orthorhombic Y₂InN₃ in Immm | PBEsol | cell volume per atom: 13.8 A^3/atom
rhombohedral Hf₂Ti₂VN₅ in R3̄m, uniaxial strain ε = -3% along [112̄0] | PET-OMAD-S (machine-learned potential) | cell volume per atom: 9.8 A^3/atom
ZB gallium monoarsenide | SCAN | cell volume per atom: 22.7 A^3/atom; vs experiment: volume = 22.59 Å³/atom (diffraction)
LiCdPtSn in F-43m | MACE-MPA-0 (machine-learned potential) | cell volume per atom: 17.9 A^3/atom
anti-rutile dititanium nitride, at p = 4 GPa | PET-MAD-S 1.6 (machine-learned potential) | cell volume per atom: 12.1 A^3/atom; vs experiment: Ti2N (P42/mnm) at ambient pressure: volume = 12.37 Å³/atom (diffraction)
tetragonal SrLaCuO₄ in I4mm, -1.5% equibiaxial strain in (001) | PET-MAD-S 1.6 (machine-learned potential) | cell volume per atom: 12.9 A^3/atom
monoclinic ordered In₀.₇₅Ga₀.₂₅P₀.₂₅As₀.₇₅ in Pm | PBE | cell volume per atom: 27.3 A^3/atom
orthorhombic ordered Ge₀.₇₅Si₀.₂₅O₂ in Imm2 | PBEsol | cell volume per atom: 9.3 A^3/atom
orthorhombic AlBN₂ in Amm2 | rev-vdW-DF2 | cell volume per atom: 10.6 A^3/atom
hexagonal CuIn₂GeO₆ in P6̄m2 | PBEsol | cell volume per atom: 11.7 A^3/atom
monoclinic ordered Ta₀.₅Nb₀.₅NiAl₂ in Cm, at p = 7.5 GPa | RPBE | cell volume per atom: 14.3 A^3/atom
CuPt7 in Fm-3m, -1% uniaxial strain along [110] | PBEsol | cell volume per atom: 14.6 A^3/atom; vs experiment: unstrained CuPt7 (Fm-3m): volume = 14.77 Å³/atom (diffraction)
tetragonal calcium titanium trioxide in I4/mcm, uniaxial strain ε = -3% along [110] | PBE | cell volume per atom: 11.3 A^3/atom; vs experiment: unstrained CaTiO3 (I4/mcm): volume = 11.76 Å³/atom (298 K, diffraction)
tetragonal ordered SrHf₀.₅Ti₀.₅O₃ in P4/mmm | MACE-MPA-0 (machine-learned potential) | cell volume per atom: 13.2 A^3/atom
monoclinic Zr₂NbWC₄ in C2/m, uniaxial strain ε = +1.2% along [100] | PET-OMat-S (machine-learned potential) | cell volume per atom: 11.9 A^3/atom
monoclinic In₃Ga₃NAs₅ in Pm, uniaxial strain ε = +1.6% along [001] | PBEsol | cell volume per atom: 23.2 A^3/atom
LaPd5 in P6/mmm | PBE | cell volume per atom: 18.8 A^3/atom; vs experiment: volume = 17.97 Å³/atom (diffraction)
rhombohedral ordered Bi₂S₁.₅Te₁.₅ in R3m, -0.5% equibiaxial strain in (0001) | MACE-MPA-0+D3(BJ) (machine-learned potential) | cell volume per atom: 29.4 A^3/atom
monoclinic ordered Hf₀.₂₅Zr₀.₂₅Ti₀.₅O₂ in C2/m, uniaxial strain ε = -2.25% along [001] | PBE | cell volume per atom: 11.7 A^3/atom
Sr2N in R-3m, +0.5% uniaxial strain along [0001] | PBE | cell volume per atom: 30.6 A^3/atom
trigonal RuCoNiSi₆ in P3m1 | PET-OMat-S (machine-learned potential) | cell volume per atom: 13.8 A^3/atom
BaCa3O4 in C2/m, -0.75% biaxial strain in the (010) plane | rigid-ion Morse (force field) | cell volume per atom: 15.0 A^3/atom
trigonal GeBi₄Te₇ in P3̄m1, +1% equibiaxial strain in (0001) | vdW-DF-cx | cell volume per atom: 33.6 A^3/atom
rhombohedral Ga₂NAs in R3m | CHGNet 0.3.0 (machine-learned potential) | cell volume per atom: 17.4 A^3/atom
tetragonal YSc₂InN₄ in I4̄m2, -0.75% equibiaxial strain in (001) | r2SCAN+D3(BJ) | cell volume per atom: 12.3 A^3/atom
Ni in Fm-3m | SevenNet-0 (machine-learned potential) | cell volume per atom: 10.8 A^3/atom; vs experiment: volume = 10.94 Å³/atom (293 K, diffraction)
Mo3CrN4 in P-3m1, -0.8% uniaxial strain along [1-100] | PBEsol | cell volume per atom: 9.3 A^3/atom
LiBiZrTiO6 in Cm | r2SCAN | cell volume per atom: 14.5 A^3/atom
cubic strontium nickel tungstate, -1.6% equibiaxial strain in (111) | PBEsol | cell volume per atom: 11.8 A^3/atom; vs experiment: unstrained Sr2NiWO6 (I4/m): volume = 12.22 Å³/atom (diffraction)
monoclinic Ag₂Cu₃NiSn₂ in Pm | PBE | cell volume per atom: 15.9 A^3/atom
hexagonal Ti₄AlGeC₂ in P6̄m2, -1.2% equibiaxial strain in (0001) | PBE | cell volume per atom: 13.5 A^3/atom
monoclinic Sc₂GeSiO₇ in Cm | PBE | cell volume per atom: 12.3 A^3/atom